DFT results

Calculations on GaCd2NaO4 (I-42m, No. 121) with PBEsol+U yield a mean atomic volume of 14 Å^3/atom.
Calculations on NaAgS (F-43m) with DFT (PBEsol) yield a mean atomic volume of 20 Å^3/atom.
With HSE06 hybrid DFT, we obtain for ZrHf3N4 (Pmmm, No. 47) a mean atomic volume of 12 Å^3/atom.
With r2SCAN meta-GGA, we obtain for VW (Pm-3m) a mean atomic volume of 14 Å^3/atom.
With PET-OMAD-S (machine-learned potential), we obtain for Zn2Cd2Be3Te7 (R3m, No. 160) a mean atomic volume of 27 Å^3/atom.
Calculations on Cu2ZnI4 (I-42m) with DFT-LDA yield a mean atomic volume of 29 Å^3/atom.
Calculations on ScRuP (P-62m) with HSE06 hybrid DFT yield a mean atomic volume of 15 Å^3/atom.
With TM, we obtain for zinc-blende BP (F-43m) a mean atomic volume of 11 Å^3/atom. When it is measured, the volume is 11.68 Å³/atom (diffraction).
Calculations on ZnNa2GeSe4 (Pc, No. 7) with DFT (PBEsol) yield a mean atomic volume of 25 Å^3/atom.
Calculations on SnGe5Se5Te (P3m1, No. 156) (at p = 1.5 GPa) with B3LYP (remark: doubtful: it relaxed to a cell whose proportions differ from the given one's by over 8%) yield a mean atomic volume of 27 Å^3/atom.
With DFT (PBEsol), we obtain for TiO2-B a mean atomic volume of 12 Å^3/atom. In experiments on TiO2 (P42/mnm), the volume is 10.39 Å³/atom (300 K, diffraction).
Calculations on RhSrRbF6 (P312, No. 149) with r2SCAN-L yield a mean atomic volume of 17 Å^3/atom.
With OFR2, we obtain for RhAgRbKF6 (F-43m, No. 216) a mean atomic volume of 16 Å^3/atom.
With HSE06 hybrid DFT, we obtain for PtGe2 (Pnnm) (+2% biaxial strain in the (001) plane) a mean atomic volume of 18 Å^3/atom. Experimentally, unstrained PtGe2 (Pnnm) has a volume of 17.39 Å³/atom (diffraction).
Calculations on PbSc2 (P63/mmc, No. 194) with DFT-LDA yield a mean atomic volume of 22 Å^3/atom.
With HSE06 hybrid DFT, we obtain for V3C2N (Immm, No. 71) (biaxially strained by +1% in the (001) plane) a mean atomic volume of 9 Å^3/atom.
Calculations on CdCN2 (R-3m, No. 166) (biaxially strained by +1.5% in the (11-20) plane) with r2SCAN meta-GGA yield a mean atomic volume of 13 Å^3/atom. As measured, unstrained CdCN2 (R-3m) has a volume of 13.10 Å³/atom (diffraction).
With DFT-LDA, we obtain for CdLiRbS2 (P3m1, No. 156) a mean atomic volume of 23 Å^3/atom.
Calculations on Ti2NbMo3N6 (R3) with r2SCAN meta-GGA yield a mean atomic volume of 10 Å^3/atom.
With r2SCAN meta-GGA, we obtain for ZrScF6 (Fm-3m, No. 225) a mean atomic volume of 18 Å^3/atom.
Calculations on Pb5Sn3Se8 (R-3m) with PET-OMat-S (machine-learned potential) yield a mean atomic volume of 29 Å^3/atom.
With PET-OMAD-S+D3(BJ) (machine-learned potential), we obtain for Al4CO4 (Cmc21) (+0.5% biaxial strain in the (001) plane) a mean atomic volume of 12 Å^3/atom. Experiment gives unstrained Al4CO4 (Cmc21) a volume of 12.46 Å³/atom (diffraction).
Calculations on SnPt6Sb (Fm-3m, No. 225) with PET-OMat-S (machine-learned potential) yield a mean atomic volume of 17 Å^3/atom.
With r2SCAN meta-GGA, we obtain for SnAg2MgTe4 (I-4, No. 82) a mean atomic volume of 34 Å^3/atom.
With DFT (PBEsol), we obtain for V3WC4 (P-6m2, No. 187) a mean atomic volume of 9 Å^3/atom.
With HISS, we obtain for Rh2HfLa (P4/mmm, No. 123) a mean atomic volume of 20 Å^3/atom.
Calculations on Zn6Se2TeS3 (P1, No. 1) with r2SCAN meta-GGA yield a mean atomic volume of 22 Å^3/atom.
With DFT (PBEsol), we obtain for AcSBr (P4/nmm, No. 129) (-1.2% [001] uniaxial strain) a mean atomic volume of 31 Å^3/atom.
With DFT (PBEsol), we obtain for CoGa2 (P4/mmm) (+2% biaxial strain in the (110) plane) a mean atomic volume of 15 Å^3/atom.
With DFT (PBEsol), we obtain for In2Ga3N3Bi2 (R3m) a mean atomic volume of 19 Å^3/atom.
Calculations on Pb4CdSTe4 (R-3m) (+1% uniaxial strain along [1-100]) with DFT (PBEsol) yield a mean atomic volume of 30 Å^3/atom.
With DFT-LDA, we obtain for CaI2 (P42/mnm, No. 136) a mean atomic volume of 40 Å^3/atom.